Sr2CaRuO6 (I4/m, tetragonal), -2.4% (001) biaxial strain; LDA; cell volume per atom: 12.5 Å³/atom
LuVN2 (P6_3/mmc, hexagonal); optB88-vdW; cell volume per atom: 10.8 Å³/atom
NbF4 (I4/mmm, tetragonal), +3% (001) biaxial strain; vdW-DF3-opt1; cell volume per atom: 13.7 Å³/atom
ordered Mg0.5Cd0.5Ag (P4/mmm, tetragonal); LAK; cell volume per atom: 20.0 Å³/atom; vs expt.: Mg0.5Cd0.5Ag (Fm-3m): volume 18.29 Å³/atom (diffraction)
HgGaSbSe (R3m, rhombohedral); HSE06; cell volume per atom: 29.1 Å³/atom
Si-III, [110] axis strained uniaxially by +1.5%; PET-OMAD-S (machine-learned potential); cell volume per atom: 18.1 Å³/atom; vs expt.: unstrained Si (Ia-3): volume 18.26 Å³/atom (diffraction)
V3Te2Se4 (Cm, monoclinic), [010] axis strained uniaxially by +2%; r2SCAN+D3(BJ); cell volume per atom: 21.4 Å³/atom
Rh8Cu (I4/mmm, tetragonal), at 8 GPa; r2SCAN; cell volume per atom: 13.2 Å³/atom
TaTiW4 (C2/m, monoclinic), [010] axis strained uniaxially by +1.6%; EAM (force field); cell volume per atom: 16.5 Å³/atom
Rh3Ga (I4/mmm, tetragonal); LDA; cell volume per atom: 13.4 Å³/atom
Sc2Ti2CrAl3 (I-4m2, tetragonal); PBEsol; cell volume per atom: 16.5 Å³/atom
CsPbI3 (Cmcm, orthorhombic), +0.8% (001) biaxial strain; r2SCAN; cell volume per atom: 47.5 Å³/atom; vs expt.: unstrained CsPbI3 (Pnma): volume 44.51 Å³/atom (295 K, diffraction)
PbAs2S4 (R-3m, rhombohedral); r2SCAN+rVV10; cell volume per atom: 21.8 Å³/atom; vs expt.: PbAs2S4 (Pnma): volume 23.16 Å³/atom (diffraction)
Ag3InAl2Se6 (I-4, tetragonal); MACE-MPA-0 (machine-learned potential); cell volume per atom: 26.6 Å³/atom
monoclinic Pt3Si, -0.75% (001) biaxial strain; PBEsol; cell volume per atom: 14.5 Å³/atom
Eu2Zn2SiGe (P-6m2, hexagonal); PET-OMat-S (machine-learned potential); cell volume per atom: 22.6 Å³/atom
IrB2 (Pmmn, orthorhombic); r2SCAN; cell volume per atom: 9.6 Å³/atom
Hf3Nb3Pt2 (Pmm2, orthorhombic), [010] axis strained uniaxially by -1.5%; PET-OMAD-S (machine-learned potential); cell volume per atom: 17.8 Å³/atom
Hf9Pd11 (I4/m, tetragonal), at 4 GPa; r2SCAN; cell volume per atom: 17.4 Å³/atom
Ta2C (I4/mcm); HSE06; cell volume per atom: 12.9 Å³/atom; vs expt.: Ta2C (P-3m1): volume 13.77 Å³/atom (293 K, diffraction)
ZrNiSb (Cmcm); r2SCAN+D3(BJ); cell volume per atom: 20.4 Å³/atom
Cs2CuIrI6 (Fm-3m, cubic); r2SCAN; cell volume per atom: 35.8 Å³/atom
C16H8N2 (P-1, triclinic), at 3 GPa; HSE06+D3(BJ); cell volume per atom: 8.8 Å³/atom; vs expt.: C16H8N2 (P-1) at ambient pressure: volume 10.40 Å³/atom (293 K, diffraction)
VTa3C3Si (R3m, rhombohedral); r2SCAN; cell volume per atom: 12.0 Å³/atom
Cr3FeCo4 (P2/m, monoclinic); MEAM (force field); cell volume per atom: 11.4 Å³/atom
CaZrPb2O6 (F-43m, cubic); HSE06; cell volume per atom: 14.4 Å³/atom
CoNiInSb (Pmma, orthorhombic), -3% (100) biaxial strain; LDA; cell volume per atom: 15.8 Å³/atom
SrCaSiO4 (Cmcm, orthorhombic); r2SCAN; cell volume per atom: 11.4 Å³/atom; vs expt.: SrCaSiO4 (Pna21): volume 13.21 Å³/atom (diffraction)
CoRuAs (F-43m, cubic); PBEsol; cell volume per atom: 14.0 Å³/atom
CeZnIn (P6_3/mmc, hexagonal), +2.25% (11-20) biaxial strain; SevenNet-0 (machine-learned potential); cell volume per atom: 23.9 Å³/atom
MgZrTe2 (P6_3/mmc, hexagonal); r2SCANh; cell volume per atom: 25.1 Å³/atom
Hf10Al6N (P-31m, trigonal); PET-OMat-S (machine-learned potential); cell volume per atom: 18.9 Å³/atom